Calculated properties

Experiment gives bulk MoO3 (orthorhombic layered, Pnma) a band gap of 3.0 eV. Calculations on an atomically thin sheet of alpha-molybdenum(VI) oxide in Pnma, orthorhombic (2 layers) with PBE0@PBE yield a calculated band gap of 3.95 eV. Calculations on the (010) facet of orthorhombic GdYGe2 in Amm2, orthorhombic (4.3 Å film) with DFT (LDA) yield a magnetic moment of 1.99 μB/atom.